Calculated properties

Compound & Space group & System & experiment & Method & Average volume per atom [Å³/atom] \\
\hline
Nb2Ru4Mo3 & P-3m1 & - & - & r2SCAN+SOC & 15.5 \\
BaCdNi$_{2}$ & R$\bar{3}$m & - & - & TM & 22.4 \\
NaCl-type cadmium sulfide & - & +3% uniaxial deformation along [001] & unstrained CdS (F-43m): volume = 24.81 Å³/atom (diffraction) & HSE06 & 20.5 \\
Cl$_{6}$CsInK$_{2}$ & R3 & (0001) in-plane biaxial strain of +1% & - & GGA-PBEsol & 34.0 \\
PdCu7 & Fm-3m & - & - & PET-OMat-S (machine-learned potential) & 12.3 \\
F$_{6}$SnSr & R$\bar{3}$ & - & - & GGA-PBEsol & 20.3 \\
orthorhombic SiS2 & Ibam & -1.5% uniaxial strain along [010] & unstrained SiS2 (Ibam): volume = 24.65 Å³/atom (diffraction) & r2SCAN+D3(BJ) & 24.1 \\
K2Ca2BiAs & P4mm & - & - & MACE-MPA-0+D3(BJ) (machine-learned potential) & 34.7 \\
GaNiP & F$\bar{4}$3m & - & - & r²SCAN & 13.9 \\
Na2Li2BaP2 & R-3m & - & - & GGA-PBEsol & 21.8 \\
O$_{2}$SbY$_{2}$ & I4/mmm & - & - & MACE-MPA-0 (machine-learned potential) & 19.9 \\
Cs2FeCdC6N6 & Fm-3m & at 4 GPa & - & mBEEF & 18.3 \\
CaMgZn2Al & I-4m2 & - & - & HSE03 & 21.3 \\
Cd$_{3}$Hg$_{2}$MgSe$_{6}$ & P3m1 & - & - & HISS+SOC & 28.1 \\
Sr$_{4}$Te$_{3}$ & R$\bar{3}$m & +1% uniaxial deformation along [11$\bar{2}$0] & - & B3LYP & 43.0 \\
CuSr & Cmcm & - & - & r2SCAN+D4 & 27.9 \\
AgNb$_{5}$ & Cmmm & - & - & MACE-MPA-0 (machine-learned potential) & 18.1 \\
ordered Mg$_{0.2}$Cd$_{0.4}$Zn$_{0.4}$S & Imm2 & - & - & PET-OMat-S (machine-learned potential) & 23.0 \\
Cu$_{9}$RhSn$_{2}$ & Immm & - & - & AM05 & 13.2 \\
C$_{2}$Sc$_{3}$ & P$\bar{3}$m1 & at a pressure of 15 GPa & - & GGA-PBEsol & 12.9 \\
MoV & P4/nmm & - & - & LDA & 13.8 \\
YBS3 & C2/m & +1.5% biaxial strain in the (001) plane & - & vdW-DF2 & 20.0 \\
LaN$_{3}$Zr$_{2}$ & I4/mmm & - & - & r2SCAN+SOC & 14.2 \\
PbSSeSn & P2/m & -0.5% uniaxial deformation along [100] & - & GGA-PBEsol & 25.9 \\